Computed values

Crystal, Space group, Case, measured, Functional, Remark, Result
Ti2CuAl4, R-3m, on the lattice of Pt2CuAl4, -, LDA, -, density of states within about 0.2 eV of the Fermi level 0.553 states/eV per atom
NbCr2Rh3, #51, -, -, GGA-PBE, -, net magnetic moment 0.00 μB/atom
TiOF (titanium(III) oxyfluoride), #92, at the lattice parameters of VOF, -, HSE, -, theoretical band gap 2.26 eV
Pd3Si4, #12, -1% (001) biaxial strain, -, r²SCAN, -, "density of states within about 0.2 eV of the Fermi level 0.312 states/eV per atom; mean in-plane stress, positive in tension -1.558 GPa"
CaRhBr6, #148, -, -, SevenNet-l3i5 (machine-learned potential), -, lowest optical phonon at the zone centre (negative if imaginary) 51.04 cm⁻¹
URh2Ge2, #139, -, -, HISS, -, density of states within about 0.4 eV of the Fermi level 0.310 states/eV per atom; largest spin moment on one atom 2.071 μB
Pb2Sn2MgCdTe6, #5, -, -, GGA-PBEsol, -, density of states within about 0.4 eV of the Fermi level 0.166 states/eV per atom
FeCo2Ga3, #123, -, -, SevenNet-0 (machine-learned potential), -, formation energy -0.24 eV/atom
WCu7, #139, -, -, GGA-PBEsol, -, density of states within about 0.2 eV of the Fermi level 0.381 states/eV per atom
PdSn3, #59, -, PdSn3 (Cmce): volume = 22.45 Å³/atom (diffraction), GGA-PBEsol, -, volume 22.8 Å³/atom
SO2Cl2 (sulphuryl chloride), #43, external pressure of 4 GPa, -, MACE-MPA-0+D3(BJ) (machine-learned potential), doubtful: it relaxed to a cell whose proportions differ from the given one's by over 8%, volume 18.0 Å³/atom
TiGeSe4O12, P-1, -, -, GGA-PBEsol, -, theoretical smallest direct gap 2.998 eV
IrCuS4, #10, -, -, r²SCAN, -, mean distance from the Cu site to its 4 nearest neighbours 2.254 Å
C10H6Br2AgCl4N2, #2, external pressure of 1 GPa, -, rVV10, "doubtful: the average over energy may be far from the value at the Fermi level itself, and can even change the other way", density of states within about 0.4 eV of the Fermi level 0.113 states/eV per atom
CaBi2O6, #162, -0.5% (10-10) biaxial strain, -, TM, -, mean electron effective mass 0.34 m_e
SrAl2ZrO6, #155, at the lattice parameters of BaAl2ZrO6, -, mTASK, -, theoretical smallest direct gap 4.757 eV
Sn3O4 (tritin tetroxide), #14, +3% (100) biaxial strain, -, r2SCAN+rVV10, -, longest distance from Sn to its first shell of neighbours 2.136 Å; strain normal to the (100) plane -1.808 %
BeHgPbSe4, #82, -, -, PET-OMAD-S (machine-learned potential), -, formation energy -0.29 eV/atom
Ca2AgCuS2F2, #115, at the lattice parameters of Sr2AgCuS2F2, -, evGW0@r2SCAN, -, theoretical band gap 1.98 eV
C12H8AuN5O3, C2, +1.5% biaxial strain in the (001) plane, -, r2SCAN+D4+SOC, doubtful, hole mass (harmonic mean over directions) 1.795 m_e
Pb3S2Te, #164, "P3m1 ordering, 17% unlike pairs", -, HSE, -, theoretical band gap 0.78 eV
Pb2Se3, #167, -0.5% (0001) biaxial strain, -, rev-vdW-DF2, -, "density of states within about 0.2 eV of the Fermi level 0.945 states/eV per atom; energy relative to the unstrained cell 0.261 meV/atom; mean in-plane stress, positive in tension -0.202 GPa"
Sr8RuPtO12, #148, -, -, GGA-PBEsol, -, largest spin moment on one atom 1.354 μB
L12 NbRu3, -, -1.2% uniaxial strain parallel to [110], "unstrained NbRu3 (phase not stated): band gap = 0 eV (a metal, no gap)", r²SCAN, -, theoretical band gap 0.00 eV